According to HSE06, the Pd2Ni (001) surface (space group No. 139) (21.8 Å thin film) (remark: doubtful) has a work function of 4.90 eV.
According to r²SCAN, the (100) surface of Ti5In2Sn (space group I4/mmm) (10.3 Å film) has a work function of 4.20 eV.
At the r2SCAN+rVV10 level, an ultrathin sheet of Ag2MoBr6 (space group No. 148) (1-layer slab) shows a work function of 6.33 eV.
According to vdW-DF, the V4Pd (010) surface (space group No. 69) (6.4 Å thin film) has a work function of 4.47 eV.
At the OFR2 level, the (100) surface of Nb2Ni (space group I4/mcm) (12.3 Å film) shows a work function of 3.60 eV.
At the TASK level, the (0001) facet of In2Te3 (indium(III) telluride) (space group No. 167) (13.3 Å thin film) (remark: doubtful) shows a work function of 5.74 eV.
According to GGA-PBEsol, the (100) surface of Ti3MoIr2 (space group Cmmm) (6.5 Å film) has a work function of 4.68 eV.
According to optB86b-vdW, the WFe2Ni (100) surface (space group No. 119) (5.4 Å thin film) has a work function of 4.86 eV.
According to GGA-PBEsol, the NbSn2 (101) surface (space group No. 140) (8.6 Å thin film) has a work function of 4.32 eV.
According to r²SCAN, the RuCo4Ni (110) surface (space group No. 38) (5.3 Å thin film) has a work function of 4.44 eV.
According to r²SCAN, a (11-20) film of NbPtCu (about 9 Å thick, with Li for the outermost Cu) has a work function of 4.33 eV.
At the GGA-PBEsol level, the Fe2RhAu (100) surface (space group No. 139) (3.8 Å thin film) shows a work function of 4.81 eV.
According to HISS, the LaCoGeN (100) surface (space group No. 129) (7.6 Å thin film) (remark: doubtful: this k-mesh is coarse for a metal) has a work function of 2.69 eV.
At the r²SCAN level, the Nb3Al8 (100) surface (space group No. 12) (9.2 Å thin film) shows a work function of 4.01 eV.
According to BEEF-vdW, the Ca6Pd2Ge (10-10) surface (space group No. 189) (6.7 Å thin film) has a work function of 2.73 eV.
According to HSE12s, the ScPd6Sn2 (10-10) surface (space group No. 189) (19.4 Å thin film) has a work function of 4.68 eV.
According to HSE06, a film, in (10-10) orientation, of Ta2Co3Sn (around 13 Å in thickness, indices relative to the ordered structure's axes, outermost Co exchanged for Ir) has a work function of 4.85 eV.
According to GGA-PBEsol, the Hf2Nb2C3 (001) surface (space group No. 12) (5.3 Å thin film) has a work function of 3.68 eV.
At the WC level, the BaAuO2 (11-20) surface (space group No. 194) (6.3 Å thin film) shows a work function of 4.26 eV.
At the GGA-PBEsol level, the Sc3MnC3 (001) surface (space group No. 63) (11.7 Å thin film) shows a work function of 3.65 eV.
According to r²SCAN, the B1 tantalum carbide (001) surface (11.1 Å thin film) has a work function of 3.57 eV. In experiments on the (001) surface of TaC (Fm-3m), the work function is 4.3 eV ((001) face, experiment quoted from Aizawa).
According to GGA-PBEsol, the YZn4Ga2 (110) surface (space group No. 65) (11.6 Å thin film) has a work function of 4.47 eV.
According to BLYP, the Ca3La4 (101) surface (space group No. 139) (3.7 Å thin film) (remark: doubtful: the cells may differ in a second way, such as a distortion that only some of them made, so their differences needn't come from the stated change) has a work function of 1.43 eV.
At the HSE06 level, the BaAu2GaAl (100) surface (space group No. 119) (6.7 Å thin film) shows a work function of 3.23 eV.
At the r²SCAN level, the Ti3Cu2Al4 (001) surface (space group No. 12) (13.5 Å thin film) shows a work function of 4.22 eV.
At the HSE06 level, a (001) film of Ra2AuO3 (about 13 Å thick (on the ordered crystal's own axes), with Ca for the outermost Ra) shows a work function of 2.91 eV.
According to r²SCAN, a film, in (11-20) orientation, of BaAg2Al (around 11 Å in thickness, indices relative to the ordered structure's axes, outermost Ag exchanged for Au) has a work function of 3.16 eV.
At the GGA-PBEsol level, the ErAgTe2 (001) surface (space group No. 113) (9.4 Å thin film) shows a work function of 5.09 eV.
At the r²SCAN level, the LiLaAg2P2 (10-10) surface (space group No. 164) (3.7 Å thin film) (remark: doubtful) shows a work function of 3.88 eV.
At the vdW-DF2 level, the YNi2CuGa4 (11-20) surface (space group No. 166) (6.1 Å thin film) shows a work function of 4.56 eV.
At the r²SCAN level, the Co2NiAl4 (11-20) surface (space group No. 160) (5.4 Å thin film) shows a work function of 4.23 eV.
According to r2SCAN+rVV10, an ultrathin sheet of Ti2ZrMoTe8 (space group No. 10) (1-layer slab) (remark: not the ground state) has a work function of 5.02 eV.